Formula & Symmetry & System & Functional & Remark & Computed E$_g$ [eV] & expt. \\
\hline
CdZnSe$_2$ & Pmc2$_1$ & - & SCAN+rVV10 & - & 1.22 & CdZnSe2 (alloy, F-43m): band gap = 2.1 eV (experimental value quoted from Adachi's 2009 compilation) \\
TiTe$_2$ & R3m & - & HSE06+D3(BJ) & - & 0.00 & TiTe2 (P-3m1): band gap = 0 eV (metallic, no gap) \\
MnGaGe & Fmmm & - & AM05 & - & 0.00 & - \\
SrAg2Zn2 & I4/mmm & - & LDA+U+SOC & - & 0.00 & - \\
CuSe & Pmmn & - & HSE12s & - & 0.00 & - \\
Sr$_3$GeO & Imma & - & hybrid DFT (HSE06) & - & 0.58 & - \\
ilmenite-type LiNbO$_3$ & R-3 & (11-20) plane strained biaxially by +1% & optB88-vdW & - & 3.80 & unstrained LiNbO3 (trigonal, R3c): band gap = 4.2 eV (single crystal) \\
TaMoAuPt & Pmmm & - & MN12-SX & - & 0.00 & - \\
Cs$_4$TlBr$_5$ & I4 & (001) plane strained biaxially by +1% & hybrid DFT (HSE06) & - & 4.87 & - \\
SnF4 & I-43m & at 6 GPa & HSE06+D3 & - & 4.03 & - \\
Ge$_2$SSe$_3$ & Pm & - & DFT (r2SCAN) & doubtful: the gap is so narrow that the bands may be crossed or inverted & 0.10 & - \\
CsK$_2$Bi & Fm-3m & keeping the CsK$_2$Sb lattice & DD-RSH-CAM & - & 1.13 & - \\
SnGe & C2/m & at 8 GPa & HSEsol & - & 0.57 & - \\
Zn$_5$S$_2$SeTe$_2$ & Cm & (001) plane strained biaxially by -1% & GW (G0W0 from r2SCAN) & - & 2.26 & - \\
SiBr$_3$ & R-3 & at 1 GPa & r2SCANh & - & 5.31 & - \\
HfTaNb & Imma & - & HISS+SOC & - & 0.00 & - \\